First-principles data

Task: estimate the r2SCAN meta-GGA result for hexagonal PdWP2 (P6_3/mmc, #194).
Answer: volume 15.1 Å³ per atom

Q: What does MACE-MPA-0 (machine-learned potential) give for tetragonal Re4CrSi3 (I4/mcm, #140)?
A: The volume is 13.0 Å³ per atom.

Task: estimate the DFT (PBEsol) result for Cu4ZnHgGe2S2Se6 (Cm).
Answer: volume 21.3 Å³ per atom

Task: estimate the PET-OMat-S (machine-learned potential) result for orthorhombic NaPrS2 (Fddd, #70).
Answer: volume 25.0 Å³ per atom

Task: estimate the PET-MAD-S 1.6 (machine-learned potential) result for orthorhombic La3Pd3PtGa4 (Imm2, #44).
Answer: volume 21.6 Å³ per atom

Task: estimate the PET-OMat-S (machine-learned potential) result for monoclinic BaRuCoO5 (C2/c, #15).
Answer: volume 14.1 Å³ per atom

Task: estimate the r2SCAN meta-GGA result for tetragonal Cr6N2AsP (I-42m, #121) (remark: doubtful).
Answer: volume 11.0 Å³ per atom

Q: What does PET-MAD-S 1.6 (machine-learned potential) give for B5P2AsBiSb (P1)?
A: The volume is 14.7 Å³ per atom.

Task: estimate the r2SCAN meta-GGA result for Li2Mg2BiAs (P-4m2).
Answer: volume 22.7 Å³ per atom

Task: estimate the DFT (PBEsol) result for monoclinic Sr8Te3SeH8 (C2/m, #12) (remark: doubtful: it relaxed to a cell whose proportions differ from the given one's by over 8%).
Answer: volume 21.2 Å³ per atom

Task: estimate the PET-OMat-S (machine-learned potential) result for rhombohedral Rh4Co (R-3m, #166).
Answer: volume 13.5 Å³ per atom

Task: estimate the DFT-LDA result for NaCl-type uranium monobismuthide.
Answer: volume 29.6 Å³ per atom
Experimentally, it has a volume of 32.22 Å³/atom (diffraction).

Task: estimate the SevenNet-0 (machine-learned potential) result for Pt2NiCu9 (P-3m1).
Answer: volume 12.4 Å³ per atom

Task: estimate the MACE-MPA-0 (machine-learned potential) result for triclinic Co6Ni5 (P-1, #2).
Answer: volume 11.0 Å³ per atom

Task: estimate the r2SCAN meta-GGA result for monoclinic CsAu3Se2 (C2/m, #12).
Answer: volume 31.5 Å³ per atom
Measurements on CsAu3Se2 (P-3m1) find a volume of 29.64 Å³/atom (diffraction).

Q: What does r2SCAN meta-GGA give for triclinic ordered Tl2S0.5Te0.5 (P-1, #2)?
A: The volume is 34.1 Å³ per atom.

Task: estimate the r2SCAN meta-GGA result for AgBiF4 (I41md).
Answer: volume 18.3 Å³ per atom

Q: What does r2SCAN+rVV10 give for trigonal K2Pb2Ge2O7 (P-3, #147)?
A: The volume is 17.2 Å³ per atom.

Task: estimate the DFT (PBEsol) result for tetragonal Ti3Ag4 (I4/mmm, #139).
Answer: volume 16.4 Å³ per atom

Q: What does PET-OMat-S (machine-learned potential) give for orthorhombic CsK2I2Br (Cmmm, #65)?
A: The volume is 49.5 Å³ per atom.

Task: estimate the PBEsol+U result for rhombohedral SmTlSe2 (R-3m, #166).
Answer: volume 28.6 Å³ per atom

Task: estimate the BEEF-vdW result for monoclinic In3Ga2AlN3As3 (Cm, #8).
Answer: volume 19.7 Å³ per atom

Task: estimate the r2SCAN meta-GGA result for monoclinic Rh2Co8Pt (C2/m, #12).
Answer: volume 12.0 Å³ per atom

Task: estimate the r2SCAN+D3(BJ) result for rhombohedral HfSeHBr (R3m, #160).
Answer: volume 18.7 Å³ per atom